Calculations on LaCo2Ge2 (space group I4/mmm) with r2SCAN meta-GGA (remark: metallic, and in good metals electrons carry most of the heat) yield an electronic heat conductivity λe at room temperature by the Wiedemann–Franz–Lorenz law of 37 W/(m K), a K/G of 1.62, a speed of sound (longitudinal) of 4.98 km s⁻¹, a transverse wave speed cT of 2.90 km s⁻¹, an average sound velocity of 3.21 km s⁻¹, a T_Debye of 370 K and a lower limit of lattice thermal conductivity of 0.89 W/(m K). Experimentally, LaCo2Ge2 (I4/mmm) has a Debye temperature of 370 K (single crystal, calorimetric, relaxation calorimetry).

With r2SCAN meta-GGA, we obtain for Zr5CN4 (space group R-3m) (remark: metallic, and in good metals electrons carry most of the heat) an electronic heat conductivity λe at room temperature by the Wiedemann–Franz–Lorenz law of 42 W/(m K), a K/G of 1.56, a speed of sound (longitudinal) of 8.17 km s⁻¹, a transverse wave speed cT of 4.80 km s⁻¹, an average sound velocity of 5.32 km s⁻¹, a T_Debye of 686 K and a lower limit of lattice thermal conductivity of 1.9 W/(m K).

With r2SCAN meta-GGA, we obtain for Ti6Ga2C (space group P-62m) (remark: metallic, and in good metals electrons carry most of the heat) an electronic heat conductivity λe at room temperature by the Wiedemann–Franz–Lorenz law of 18 W/(m K), a K/G of 1.44, a speed of sound (longitudinal) of 7.11 km s⁻¹, a transverse wave speed cT of 4.27 km s⁻¹, an average sound velocity of 4.72 km s⁻¹, a T_Debye of 573 K and a lower limit of lattice thermal conductivity of 1.4 W/(m K).

With r2SCAN meta-GGA, we obtain for CrAs (space group P63/mmc) (remark: metallic, and in good metals electrons carry most of the heat) a Wiedemann–Franz estimate of the electron thermal conductivity in PBEsol at room temperature of 13 W/(m K), a K/G of 1.54, a speed of sound (longitudinal) of 5.52 km s⁻¹, a transverse wave speed cT of 3.26 km s⁻¹, an average sound velocity of 3.61 km s⁻¹, a T_Debye of 421 K and a lower limit of lattice thermal conductivity of 1.0 W/(m K).